When Mg2CdZnTe2Se2 [Pmm2, #25] is calculated with GGA-PBEsol, the bulk modulus K is 45 GPa.
We ran GGA-PBEsol on Rb2CaPbO4 [P2/m, #10] and found that its m_h* (harmonic average over directions) is 1.350 m₀, its G_H is 40.74 GPa, its Hill-averaged Young's modulus is 103.2 GPa, its largest normal-mode wavenumber at the simulation cell's Brillouin-zone center is 447.8 cm-1, its VRH Poisson's ratio is 0.267 and its polycrystalline longitudinal elastic wave velocity v_l is 4.614 km/s.
We ran rVV10 on WTiMo2Te8 [Pmm2] (at 1.5 GPa) and found that its mean atomic volume is 25.9 Å3/atom.
We ran mBEEF on CoCuSn4 [P4/mmm, #123] and found that its density of states N(E) averaged over approximately E_F ± 0.2 eV is 0.389 states/eV per atom.
When wolframite InTaO4 [P2/c, #13] (-0.5% biaxial strain in the (001) plane) is calculated with r²SCAN, the E(ε) − E(0) is 0.579 meV/atom and the average in-plane stress (σ_xx + σ_yy)/2 (tensile > 0) is -1.546 GPa.
We ran WC on WVN [P3m1, #156] and found that its density of states N(E) averaged over approximately E_F ± 0.2 eV is 0.730 states/eV per atom and its average v_F is 4.927 10⁵ m/s.
We ran r²SCAN on LuInV2O8 [I-4m2, #119] and found that its computed band gap is 3.09 eV.
We ran GGA-PBEsol on HfThI8 [I-4m2, #119] (remark: without LO-TO splitting) and found that its highest Γ-point phonon frequency is 160 cm-1.
We ran PET-OMat-S (machine-learned potential) on hcp Fe (+2.25% shear strain between [0001] and [1-100]) and found that its E(ε) − E(0) is 1.770 meV/atom and its shear stress is 2.448 GPa.
We ran HSE06 on In2H2I3Br [Fmm2, #42] and found that its computed band gap is 1.67 eV.
When V4MoAl [P4/mmm, #123] is calculated with PBEsol+SOC, the density of states N(E) averaged over approximately E_F ± 0.2 eV is 0.821 states/eV per atom.
We ran r2SCAN+SOC on Sn6STe5 [P-3m1, #164] (-4.5% biaxial strain in the (10-10) plane) and found that its mean atomic volume is 29.4 Å3/atom.
We ran MS2 on W [Pm-3n] (-1.2% biaxial strain in the (110) plane) and found that its density of states N(E) averaged over approximately E_F ± 0.2 eV is 0.304 states/eV per atom.
We ran HSE06 on CdHg2BeS4 [Cm, #8] and found that its mean atomic volume is 22.4 Å3/atom.
We ran BEEF-vdW on In5SnBiSb2Te [P1, #1] and found that its mean atomic volume is 39.0 Å3/atom.
We ran MS-PBEl on NbMo2Ir [Ama2, #40] and found that its heat of formation is -0.23 eV atom⁻¹.
When CaIrRuSi2 [I-4m2, #119] is calculated with HSE06, the density of states N(E) averaged over approximately E_F ± 0.2 eV is 0.354 states/eV per atom, the G_H is 90.40 GPa, the Hill-averaged Young's modulus is 222.9 GPa, the c11 is 300.3 GPa, the c12 is 96.18 GPa and the c13 is 73.70 GPa.
When Te2SbAsI2 [Pm] is calculated with r2SCAN+D3(BJ), the ρ is 5.553 g/cm^3, the mean nearest-neighbour (NN) spacing is 2.902 Å, the average distance from As to its 6 nearest neighbors is 2.989 Å and the average distance from Sb to its 6 nearest neighbors is 3.057 Å.
We ran WC on CoPd3 [I4/mmm, #139] and found that its density of states N(E) averaged over approximately E_F ± 0.2 eV is 1.164 states/eV per atom, its average v_F is 2.883 10⁵ m/s, its DOS spin polarization near E_F is -61.82 % and its maximum local spin moment is 2.110 Bohr magnetons. Experimentally, CoPd3 (alloy, Fm-3m) has an ordered moment of 2 μB (for Co, neutron diffuse scattering).
When In2Sb2Te3SSe2 [Pm, #6] is calculated with rVV10, the heat of formation is -0.14 eV atom⁻¹.
We ran GGA-PBEsol on NbTiMo2 [Imm2, #44] (on the lattice of NbWMo2) and found that its electrical resistivity at 300 K is 13.0 μΩ cm.
We ran HSE06 on Ca3WO6 [C2/m] (+3% uniaxial strain along [100], other dimensions held) and found that its computed band gap is 4.52 eV. Measurements on unstrained Ca3WO6 (P21/c) find a band gap of 3.6 eV (powder, diffuse reflectance).
When beta-NaS [P63/mmc, #194] is calculated with SOGGA11-X, the computed band gap is 4.34 eV.
We ran GGA-PBEsol on CaSnTe2 [P1, #1] and found that its mean atomic volume is 31.3 Å3/atom.